{"compound": "NiAs-type chromium(II) telluride", "system": "(10-10) facet, 10.5 Å thin film", "method": "LDA", "net magnetic moment [μB/atom]": 1.8}
{"compound": "Au₄NI", "space_group": "I-4m2, #119", "system": "(100) facet, 3.6 Å thin film", "method": "r²SCAN", "mean distance to the nearest neighbour [Å]": 2.120, "distance between the film's outermost nuclei [Å]": 3.029, "shortest distance between two atoms [Å]": 2.016}
{"compound": "Ni₂SbAs", "space_group": "P-6m2, #187", "system": "(11-20) facet, 5.6 Å thin film", "method": "LDA", "remark": "doubtful: it includes the strain energy of another functional's geometry", "surface energy [J/m2]": 1.3}
{"compound": "GaAlN₂", "space_group": "P3m1, #156", "system": "(11-20) facet, 7.9 Å thin film", "method": "HSE06@PBE", "calculated smallest direct gap [eV]": 3.438}
{"compound": "HfZr₂Se₆", "space_group": "C2/m, #12", "system": "2D sheet, 1-layer-thick film", "method": "PBEsol", "calculated band gap [eV]": 0.3}
{"compound": "hcp metallic rhodium", "system": "(11-20) facet, 6.8 Å thin film", "method": "rev-vdW-DF2", "calculated band gap [eV]": 0.0, "experiment": "bulk Rh (Fm-3m): band gap = 0 eV (a metal, no gap)"}
{"compound": "In₆AsSb₅", "space_group": "P3m1, #156", "method": "PBEsol", "elastic constant C33 [GPa]": 81.01, "elastic constant C44 [GPa]": 18.46, "Poisson's ratio (Hill average)": 0.296, "Vickers hardness (empirical estimate) [GPa]": 3.140}
{"compound": "Mg₂GaAl₃O₈", "space_group": "R-3m, #166", "system": "V(O)× center (next to 3 Al and 1 Mg), relative to the pure elements, supercell of 28 atoms", "method": "r2SCAN+D3(BJ)", "formation energy [eV]": 7.4}